Computed values

When chalcopyrite cadmium germanium arsenide is calculated with vdW-DF-cx, the incompressibility is 59 GPa. Experimentally, it has a bulk modulus of 70 GPa.
When rhombohedral bismuth ferrite is calculated with r2SCAN+D4, the incompressibility is 116 GPa. Measurements on BiFeO3 (R3c) find a bulk modulus of 100 GPa (powder, synchrotron XRD in a diamond anvil cell at room temperature).
When MgAl2O4 spinel [Fd-3m] is calculated with HSE06+D3, the incompressibility is 212 GPa. Experimentally, it has a bulk modulus of 197 GPa (spinel, adiabatic).
We ran vdW-DF-cx, Reuss's bound, as under hydrostatic pressure on calcite-type cadmium carbonate and found that its incompressibility is 94 GPa. In experiments on it, the bulk modulus is 97 GPa (calcite structure, powder, 300 K, high-pressure energy-dispersive XRD).
We ran LAK, Reuss's bound, as under hydrostatic pressure on δ-dinickel silicide and found that its incompressibility is 176 GPa. Experimentally, it has a bulk modulus of 147 GPa (orthorhombic Pbnm, x-ray diffraction).
When skutterudite rhodium triarsenide is calculated with vdW-DF2, the incompressibility is 83 GPa. Experimentally, RhAs3 (Im-3) has a bulk modulus of 130 GPa (skutterudite).
We ran BLYP on γ-nickel orthosilicate and found that its incompressibility is 183 GPa. In the lab, it shows a bulk modulus of 216 GPa (γ (spinel), adiabatic, ultrasonic).
When zincblende copper(I) bromide is calculated with PBE+D3, the incompressibility is 51 GPa. In the lab, it shows a bulk modulus of 36.6 GPa (powder, high-pressure neutron diffraction).
We ran vdW-DF3-opt2 on rhombohedral bismuth telluride and found that its incompressibility is 30 GPa. When Bi2Te3 (R-3m) is measured, the bulk modulus is 37.4 GPa (at room temperature).
When B2 NiAl [Pm-3m] is calculated with LAK, the incompressibility is 168 GPa. When it is measured, the bulk modulus is 166 GPa.
We ran HSE06+D3 on barium zinc fluoride (BaZnF4) [Cmc2_1, no. 36] and found that its incompressibility is 63 GPa.
We ran r2SCAN0 on UO2 [Fm-3m] and found that its incompressibility is 221 GPa. As measured, UO2 (Fm-3m) has a bulk modulus of 210 GPa (angle-dispersive high-pressure XRD).
We ran LAK, under hydrostatic pressure on terbium phosphate (TbPO4) [I4_1/amd, no. 141] and found that its incompressibility is 149 GPa.
When spinel cadmium chromium selenide is calculated with revPBE, the incompressibility is 61 GPa. In experiments on CdCr2Se4 (Fd-3m), the bulk modulus is 81 GPa (powder, 300 K, synchrotron XRD in helium).
We ran SCAN, Reuss's bound, as under hydrostatic pressure on rhombohedral antimony [R-3m, no. 166] and found that its incompressibility is 49 GPa. In the lab, it shows a bulk modulus of 40.43 GPa (298 K, isothermal).
When tungsten (W) [Im-3m, no. 229] is calculated with AM05, the incompressibility is 330 GPa. When W (Im-3m) is measured, the bulk modulus is 299 GPa (single crystal, from elastic constants).
When Nb2CAs MAX phase is calculated with r2SCANh, the incompressibility is 224 GPa. Experiment gives Nb2CAs (P63/mmc) a bulk modulus of 224 GPa (MAX phase).
When BeAlSiO4(OH) [P2_1/c, no. 14] is calculated with r2SCAN+D4, the incompressibility is 159 GPa. In experiments on BeAlSiO4(OH) (P21/c), the bulk modulus is 159 GPa (euclase, single crystal, isothermal, pressure derivative assumed 4, static compression).
When half-Heusler HfCoSb [F-43m, no. 216] is calculated with rVV10, the incompressibility is 137 GPa.
When cubic scandium fluoride is calculated with PBE0, the incompressibility is 98 GPa. Experiment gives it a bulk modulus of 60 GPa (powder, high-pressure diffraction in silicone oil).
When rutile FeF2 [P42/mnm] is calculated with PBEsol, the incompressibility is 108 GPa. Experimentally, FeF2 (P42/mnm) has a bulk modulus of 100 GPa (rutile, single crystal, 298 K, isothermal, high-pressure X-ray diffraction).
When hexagonal lanthanum oxide is calculated with HSE06+D3, the incompressibility is 131 GPa. As measured, it has a bulk modulus of 113 GPa (A-type hexagonal).
We ran revTPSS on beryllium aluminum silicate (Be3Al2Si6O18) [P6/mcc, no. 192] and found that its incompressibility is 176 GPa. In the lab, it shows a bulk modulus of 170 GPa (beryl, single crystal, isothermal, single-crystal XRD compression).
When hcp Tb [P63/mmc] is calculated with r2SCAN, the incompressibility is 41 GPa. Measurements on it find a bulk modulus of 38.7 GPa (α, close-packed hexagonal, 300 K).
When CsCl-type LaAg [Pm-3m] is calculated with PBEsol, the incompressibility is 58 GPa. Experiment gives it a bulk modulus of 48.9 GPa (270 K, from measured elastic constants).
When barium manganese fluoride (BaMnF4) [Cmc2_1, no. 36] is calculated with HSE06+D3, the incompressibility is 58 GPa.
When brucite magnesium hydroxide [P-3m1, no. 164] is calculated with optB86b-vdW, Reuss's bound, as under hydrostatic pressure, the incompressibility is 46 GPa. As measured, it has a bulk modulus of 46 GPa (Brillouin scattering).
When cubic Cs2KMnF6 is calculated with B3LYP, the incompressibility is 32 GPa.
When inverse spinel magnesium ferrite [Imma, no. 74] is calculated with PBE+U, the incompressibility is 162 GPa. In experiments on MgFe2O4 (inverse spinel, Fd-3m), the bulk modulus is 182 GPa (powder).
When rocksalt rubidium chloride [Fm-3m, no. 225] is calculated with r2SCAN+D3, the incompressibility is 18 GPa. As measured, RbCl (Fm-3m) has a bulk modulus of 15.6 GPa (ultrasonic).
We ran PBE+D3 on skutterudite CoAs3 [Im-3] and found that its incompressibility is 125 GPa. When it is measured, the bulk modulus is 101 GPa (skutterudite).
We ran LDA on chalcopyrite cadmium tin arsenide [I-42d, no. 122] and found that its incompressibility is 59 GPa.